Computed values

Compound & Symmetry & System & experiment & Theory & Remark & E$_f$ [eV atom⁻¹] \\
\hline
orthorhombic BiTaTi$_2$Zr$_4$ & Amm2 & - & - & MACE-MPA-0 (machine-learned potential) & - & 0.00 \\
monoclinic MgO$_4$SnZn & Cm & - & - & r²SCAN & - & -2.11 \\
rhombohedral Mg$_2$Pt$_3$Zr$_2$ & R-3m & - & - & GGA-PBEsol & - & -0.85 \\
hexagonal Co$_3$Ge$_2$Pt & P-6m2 & - & - & PET-OMat-S (machine-learned potential) & - & -0.06 \\
trigonal Mo$_3$NbSe$_7$Te & P3m1 & - & - & SG4 & doubtful: it includes the strain energy of another functional's geometry & -0.71 \\
tetragonal Ga$_3$Hf$_4$Nb & I4/mmm & - & - & MACE-MPA-0 (machine-learned potential) & - & -0.33 \\
trigonal Br$_6$CeCs$_2$ & P-3m1 & - & - & GGA-PBEsol & - & -1.89 \\
rhombohedral calcium zirconate & R-3c & - & CaZrO3 (Pnma): formation enthalpy = -1767 kJ/mol (298 K, Kubaschewski's thermochemical tables) & LAK & doubtful: it includes the strain energy of another functional's geometry & -3.62 \\
BeHgPbSe4 & I-4 & - & - & PBEsol+D3(BJ) & - & -0.24 \\
orthorhombic FeSiY & Pnma & - & - & PET-OMat-S (machine-learned potential) & - & -0.58 \\
monoclinic Al$_2$PtTi & P2$_1$/m & - & - & PET-OMat-S (machine-learned potential) & - & -0.69 \\
rutile-type palladium(II) fluoride & - & started as Pnnm & formation enthalpy = -495 kJ/mol (at 298 K, by solution calorimetry) & SCAN+rVV10 & - & -1.27 \\
hexagonal Pt$_5$Yb & P6/mmm & - & - & r²SCAN & - & -0.70 \\
tetragonal CoRh$_5$ & P4/mmm & - & - & GGA-PBEsol & - & 0.03 \\
AgIn6Sn & P4/mmm & - & - & GGA-PBEsol & - & 0.03 \\
BrI & F-43m & - & BrI (Cmc21): formation enthalpy = -10.5 kJ/mol (298 K) & PET-OMAD-S (machine-learned potential) & doubtful: it includes the strain energy of another functional's geometry & 0.33 \\